Simulation summary

Mg2ZnO3 in Immm was studied in GGA-PBE, where its a equals 3.029 Å, its cell parameter along the b axis equals 4.275 Å, its length of lattice vector c equals 9.071 Å, its volumetric mass density equals 4.579 g/cm³ and its ⟨dNN⟩ equals 2.125 Å.

Ti in P6/mmm was studied in GGA-PBE, where its a equals 4.580 Å, its length of lattice vector c equals 2.832 Å, its volumetric mass density equals 4.636 g/cm³, its ⟨dNN⟩ equals 2.707 Å, its minimum first-shell distance around Ti equals 2.644 Å and its d_max from Ti to its first coordination shell equals 2.999 Å. Experimentally, it has a = 4.625, c = 2.813 Å (ω, hexagonal, 298 K). Experimentally, Ti (α, hexagonal, P63/mmc) has a density of 4.5 g/cm³.

GeO in P4/nmm, tetragonal (at a pressure of 1.5 GPa) was studied in r²SCAN+rVV10, where its a equals 3.540 Å, its length of lattice vector c equals 4.212 Å, its volumetric mass density equals 5.576 g/cm³, its ⟨dNN⟩ equals 2.047 Å, its minimum first-shell distance around Ge equals 2.047 Å and its d_max from Ge to its first coordination shell equals 2.047 Å.

Ti8C5 in R-3m, rhombohedral was studied in GGA-PBE, where its a equals 6.135 Å, its length of lattice vector c equals 14.88 Å, its volumetric mass density equals 4.552 g/cm³ and its ⟨dNN⟩ equals 2.116 Å. Experiment gives it a = 6.115, c = 14.9 Å (trigonal ordered).

PdBrCl in Cc was studied in rev-vdW-DF2, where its a equals 12.37 Å, its cell parameter along the b axis equals 3.861 Å, its length of lattice vector c equals 6.465 Å, its volumetric mass density equals 4.874 g/cm³, its ⟨dNN⟩ equals 2.373 Å and its conventional-cell β equals 101.9 degrees.

Within GGA-PBEsol, Rb2GeS3 in C2/m, monoclinic is found to have an a of 13.44 Å, a cell parameter along the b axis of 6.831 Å, a length of lattice vector c of 9.621 Å, a volumetric mass density of 3.131 g/cm³, a ⟨dNN⟩ of 2.568 Å and a conventional-cell β of 125.3 degrees.

Within GGA-PBEsol, TiAl2 in Cmmm, orthorhombic (under biaxial strain of -1.5% in the (001) plane) is found to have an a of 3.844 Å, a cell parameter along the b axis of 11.87 Å, a length of lattice vector c of 4.013 Å, a volumetric mass density of 3.693 g/cm³, a ⟨dNN⟩ of 2.683 Å and a minimum first-shell distance around Ti of 2.677 Å. Experimentally, TiAl2 (Cmmm) has a = 3.959, b = 12.094 Å (diffraction, on the paper's own axes). Experimentally, unstrained TiAl2 (I41/amd) has a density of 3.512 g/cm³ (X-ray density).

Within DFT-LDA, B2NP in R3m, rhombohedral (under biaxial strain of -0.8% in the (0001) plane) is found to have an a of 2.853 Å, a length of lattice vector c of 14.37 Å, a volumetric mass density of 3.276 g/cm³, a ⟨dNN⟩ of 1.668 Å, a minimum first-shell distance around B of 1.563 Å and a d_max from B to its first coordination shell of 1.953 Å.

MnFeNi6 in P4/mmm was studied in GGA-PBEsol, where its a equals 3.496 Å, its length of lattice vector c equals 14.03 Å, its volumetric mass density equals 8.965 g/cm³, its ⟨dNN⟩ equals 2.461 Å, its minimum first-shell distance around Fe equals 2.449 Å and its d_max from Fe to its first coordination shell equals 2.474 Å.

Cd5ZnS5Se in P3m1, trigonal (at a pressure of 1 GPa) was studied in GGA-PBE, where its a equals 4.134 Å, its length of lattice vector c equals 20.40 Å, its volumetric mass density equals 4.765 g/cm³, its ⟨dNN⟩ equals 2.524 Å, its minimum first-shell distance around Zn equals 2.469 Å and its d_max from Zn to its first coordination shell equals 2.470 Å.

Y2Bi2Se3Te3 in Cm, monoclinic was studied in r²SCAN+D3(BJ), where its a equals 20.31 Å, its cell parameter along the b axis equals 4.241 Å, its length of lattice vector c equals 7.336 Å, its volumetric mass density equals 6.436 g/cm³, its ⟨dNN⟩ equals 2.927 Å and its conventional-cell β equals 96.94 degrees.

Within GGA-PBE, ScTiN2 in P4/mmm (P4/mmm order with 67% unlike pairs) is found to have an a of 3.094 Å, a length of lattice vector c of 13.07 Å, a volumetric mass density of 4.810 g/cm³ and a ⟨dNN⟩ of 2.179 Å.

Within r²SCAN, WO3 in P-42_1m, tetragonal is found to have an a of 7.564 Å, a length of lattice vector c of 3.899 Å, a volumetric mass density of 6.904 g/cm³, a ⟨dNN⟩ of 1.783 Å, a minimum first-shell distance around W of 1.759 Å and a d_max from W to its first coordination shell of 2.149 Å. Measurements on WO3 (P21/c) find a density of 7.16 g/cm³ (crystalline, approximate).

ZrTiGe2 in Pmmn, orthorhombic (at a pressure of 3 GPa) was studied in GGA-PBEsol, where its a equals 3.760 Å, its cell parameter along the b axis equals 7.434 Å, its length of lattice vector c equals 4.802 Å, its volumetric mass density equals 7.037 g/cm³, its ⟨dNN⟩ equals 2.631 Å and its minimum first-shell distance around Ge equals 2.600 Å.

Within GGA-PBEsol, Li3VO4 in Pmn21 (-0.75% biaxial strain in the (001) plane) is found to have an a of 6.247 Å, a cell parameter along the b axis of 5.383 Å, a length of lattice vector c of 4.956 Å, a volumetric mass density of 2.705 g/cm³, a ⟨dNN⟩ of 1.802 Å and a minimum first-shell distance around V of 1.714 Å. Experiment gives Li3VO4 (Pmn21) a = 6.326, b = 5.446, c = 4.947 Å (diffraction, on the paper's own axes).

CuFe5Se6 in P-3m1, trigonal (-3% [11-20] uniaxial strain) was studied in GGA-PBEsol (remark: doubtful), where its a equals 3.722 Å, its length of lattice vector c equals 15.22 Å, its volumetric mass density equals 7.658 g/cm³, its minimum first-shell distance around Cu equals 2.537 Å, its d_max from Cu to its first coordination shell equals 2.685 Å and its mean transverse normal strain equals 1.729 %.